DFT results

dimanganese arsenide [P4/nmm], FM ordering by LDA => magnetic moment 1.68 μB/atom
Ni3Pd [Cmmm], at 4 GPa by PBE => magnetic moment 0.53 μB/atom [experiment: Ni0.75Pd0.25 (alloy, Fm-3m) at ambient pressure: saturation moment per atom = 0.59 μB]
EuCo2Al9 [P6/mmm], +4.5% uniaxial strain along [1-100] by PBE => magnetic moment 0.59 μB/atom
Fe₄Co [Fmmm], +2% [010] uniaxial strain, lateral dimensions fixed by PBE => magnetic moment 2.33 μB/atom
V₂Hf₂S₇Se [P3m1] by r²SCAN => magnetic moment 0.17 μB/atom
Li₂FeNiO₄ [I4̄m2], ε_biax = -0.8% in the (110) plane by vdW-DF-cx => magnetic moment 0.41 μB/atom
Hf₄CrN₅ [I4/m] by PBEsol => magnetic moment 0.19 μB/atom
SrEu₃O₄ [Pm3̄m], cell parameters taken from BaEu₃O₄ by HSE06 => magnetic moment 2.62 μB/atom
FePt₂Li [P4/mmm], cell parameters taken from FePt₂Ni by rSCAN => magnetic moment 0.95 μB/atom
HfCo₂ [Fd3̄m], ε_biax = -0.5% in the (001) plane by PBEsol (remark: doubtful) => magnetic moment 0.18 μB/atom
MnRu₃Pt₂Pd₂ [Pmmm] by LAK (remark: not the ground state; doubtful) => magnetic moment 0.09 μB/atom
HfCoNiSi₂ [F222], ordered I4̄m2 structure by PBE => magnetic moment 0.07 μB/atom
Mn₃Sn [P6₃/mmc] by r²SCAN+rVV10 => magnetic moment 2.08 μB/atom
ZnCr2O4 [Fd-3m], -2.4% biaxial strain in the (001) plane by optB86b-vdW+U (remark: not the ground state) => magnetic moment 0.86 μB/atom
HgBa₂CoO₄ [P4/mmm] by PBEsol => magnetic moment 0.23 μB/atom
TiCrI₆ [R3] by PBEsol => magnetic moment 0.50 μB/atom